DFT results

compound & space group & case & theory & remark & cell volume per atom [Å^3/atom] & experiment \\
\hline
InGaNSb & Pm & - & PBE+D4 & - & 21.8 & - \\
HfPtSe$_4$ & P2/m & - & MACE-MPA-0+D3(BJ) (machine-learned potential) & - & 22.7 & - \\
YSc$_2$InN$_4$ & P2/m & +3.6% biaxial strain in the (001) plane & r2SCAN & - & 13.3 & - \\
W$_4$GeSi$_7$ & Amm2 & at 4 GPa & r2SCAN & - & 13.4 & - \\
CoAgSn$_2$ & Pmn2$_1$ & - & PBEsol & - & 18.4 & - \\
InGaO$_3$ II & - & +1.5% uniaxial strain along [0001] & MACE-MPA-0+D3(BJ) (machine-learned potential) & - & 11.9 & unstrained InGaO3 (P63/mmc): volume 11.42 Å³/atom (diffraction) \\
Ga$_2$AlPAs$_2$ & I$\bar{4}$m2 & +1.5% uniaxial strain along [100] & GFN1-xTB (tight binding) & - & 22.8 & - \\
NbAlN$_2$ & P$\bar{3}$m1 & +2.4% biaxial strain in the (0001) plane & MACE-MPA-0 (machine-learned potential) & - & 10.3 & - \\
PdNi$_3$ & P4/mmm & -2.4% uniaxial strain along [110] & CHGNet 0.3.0 (machine-learned potential) & - & 12.0 & - \\
TaNbAsP & Imm2 & - & LDA & - & 16.1 & - \\
PtAl$_3$ & R$\bar{3}$m & - & EAM (force field) & doubtful: it relaxed to a cell whose proportions differ from the given one's by over 8% & 15.7 & - \\
W$_3$Ni$_2$Al$_4$ & C222 & at 5 GPa & PBEsol & - & 13.7 & - \\
InGaP$_2$ & P3m1 & - & PET-OMat-S (machine-learned potential) & - & 23.6 & - \\
CdHgI$_4$ & C2/m & - & LDA & - & 33.5 & - \\
MgCdCo$_4$O$_6$ & P3m1 & - & PBE & - & 12.6 & - \\
AlB$_5$P$_6$ & Amm2 & - & PBE+D3(BJ) & - & 16.3 & - \\
Hf$_2$NbVO$_8$ & Cmm2 & -1% uniaxial strain along [100] & PET-OMat-S (machine-learned potential) & - & 12.1 & - \\
MgPd$_3$ & Cmmm & - & PET-OMAD-S (machine-learned potential) & - & 14.9 & - \\
Ti$_2$CN & P3m1 & +1.2% uniaxial strain along [0001] & GFN1-xTB (tight binding) & - & 9.6 & - \\
SiCO4 & Cmmm & at 10 GPa & LDA & - & 6.6 & - \\
Mn3AlC & Pm-3m & - & SevenNet-l3i5 (machine-learned potential) & - & 11.0 & - \\
Fe2CoNi & P2/m & -1.6% biaxial strain in the (100) plane & EAM (force field) & - & 11.2 & - \\
ReMoO$_6$ & P4/mmm & +1.6% biaxial strain in the (001) plane & PBE & - & 14.1 & - \\
SnSi$_3$CGe$_3$ & Cm & +1% uniaxial strain along [100] & PBEsol & - & 19.4 & - \\